compound  space group  system  functional  result  expt.
GeH$_{4}$ (germane)  #44  -  r2SCAN+D4  formation energy from the elements 0.22 eV per atom  -
boron oxide-I  -  -  r2SCAN  net spin moment 0.00 Bohr magnetons per atom  -
Mg2ScRuO6  P1  -  r2SCAN  maximum local moment m$_{max}$ 1.58 μ_B; FM stabilisation energy against the most favourable competing order -17 meV per magnetic atom  -
Ba$_{3}$Lu$_{4}$O$_{9}$  #155  -  PBE  calculated energy band gap 3.20 eV  Ba3Lu4O9 (R3): band gap = 5.64 eV (powder, diffuse reflectance)
RbCu$_{2}$As$_{4}$  #64  element: Rb  PBEsol, harmonic  softest optical mode frequency at q = 0 in GGA-PBEsol (negative if unstable) 41 1/cm; PBEsol maximum zone-center phonon frequency without the nonanalytic term 269 1/cm; PBEsol frequency of the softest cell-doubling mode (negative values denote imaginary modes) 25 1/cm; most negative phonon frequency (PBEsol, 0 if no imaginary modes) 0 1/cm; maximum phonon frequency (PBEsol) 269 1/cm; PBEsol mean phonon frequency ⟨ω⟩ 139 1/cm  -
K$_{2}$IrH$_{5}$  #42  -  r2SCAN  formation energy from the elements -0.27 eV per atom  -
Li$_{3}$RhIn$_{2}$  #164  -  r2SCAN  mass per unit volume 5.89 g/cm3; formation energy ΔE$_{cp}$ relative to the most competing phases 8 meV atom⁻¹; total density of states (TDOS) at E$_{F}$ 0.41 per eV per atom  -
Hf2TiCo4Sn  I4/mmm  -  r2SCAN  mass per unit volume 10.48 g/cm3; formation energy ΔE$_{cp}$ relative to the most competing phases 52 meV atom⁻¹; energy of cohesion 5.30 eV per atom; total density of states (TDOS) at E$_{F}$ 0.38 per eV per atom  -
Na2CrCl4  P21/c  -  PBE  net spin moment 0.00 Bohr magnetons per atom  -
Y(CN$_{2}$)I  #59  -  r2SCAN+rVV10  formation energy from the elements -1.08 eV per atom  -
Rh$_{4}$B  #63  -  r2SCAN  cell volume per atom 12.4 Å3/atom  -
monoclinic sodium nickel oxide  -  -  r2SCAN+U  calculated energy band gap 0.00 eV  -
LiSrCl$_{3}$  #176  -  HSE06  calculated energy band gap 6.99 eV  -
Rb$_{2}$SnO$_{3}$ (rubidium stannate)  #36  -  PBE  calculated direct gap E$_{g}$^dir 2.19 eV  -
Li$_{5}$FeN$_{2}$  #71  -  r2SCAN  mass per unit volume 2.24 g/cm3; energy of cohesion 3.21 eV per atom  -
K$_{3}$As$_{5}$O$_{9}$  #157  -  DD-r2SCANH with spin-orbit coupling  offset of the lowest direct gap above the band gap computed with DD-r²SCANH 0.02 eV  -
Cs2CaMgF6  Fm-3m  -  PBE  calculated energy band gap 7.14 eV  -
Ba$_{4}$Ru$_{3}$O$_{10}$  #64  -  r2SCAN  maximum spin polarization of the current over all directions 0.0 %; max. AM spin splitting 0.00 eV; average altermagnetic (AM) splitting of opposite-spin bands 0.000 eV; stabilization energy of the best altermagnetic state over the best non-altermagnetic state -71.5 meV per magnetic atom  -
Cs$_{2}$PdBi$_{2}$  #63  -  r2SCAN  mass per unit volume 6.28 g/cm3; formation energy ΔE$_{cp}$ relative to the most competing phases -50 meV atom⁻¹; energy of cohesion 2.52 eV per atom  -
FeAl(BO$_{3}$)$_{2}$  #148  -  r2SCAN+U  shear modulus μ 124 GPa; Young's modulus 312 GPa  -
NaReO$_{4}$ (sodium perrhenate)  #2  -  PBE  net spin moment 0.00 Bohr magnetons per atom  -
KPdRhF$_{6}$  #47  -  HSE06  cell volume per atom 15.8 Å3/atom  -
CaMnInO$_{4}$  #5  -  r2SCAN  formation energy from the elements -2.35 eV per atom  -
La$_{2}$Al$_{3}$SiH$_{2}$  #44  -  r2SCAN  net spin moment 0.00 Bohr magnetons per atom  -